Simulation summary

tetragonal molybdenum monoboride; r2SCAN; relative volume increase due to zero-point motion 0.58 % of volume; 300 K volume 10.38 Å^3/atom; density at 300 K 8.54 g/cm³; bulk modulus without zero-point or thermal effects 324 GPa; bulk modulus of elasticity at 0 K 317 GPa; bulk modulus of elasticity at 300 K 314 GPa; vs measured: volume = 10.23 Å³/atom (diffraction), density = 8.77 g/cm³ (α, tetragonal, theoretical density), bulk modulus = 311 GPa (powder, angle-dispersive X-ray diffraction in a diamond anvil cell)
B2 RhAl (Pm-3m); r2SCAN; relative volume increase due to zero-point motion 0.49 % of volume; 300 K volume 13.33 Å^3/atom; density at 300 K 8.09 g/cm³; bulk modulus without zero-point or thermal effects 214 GPa; bulk modulus of elasticity at 0 K 210 GPa; bulk modulus of elasticity at 300 K 206 GPa; vs measured: density = 8.1 g/cm³ (X-ray)